First-principles data

Within DFT-r2SCAN, rhombohedral GaAlN₂ in R3m (under biaxial strain of -1% in the (10-10) plane) is found to have a lowest optical phonon at the zone centre (negative if imaginary) of 116.0 cm⁻¹, a mean electronic relative permittivity of 4.766 and a long-wavelength refractive index (mean over directions) of 2.183. In experiments on Al0.5Ga0.5N (alloy, P63mc), the electronic permittivity is 4.4 (film, in the basal plane, infrared ellipsometry).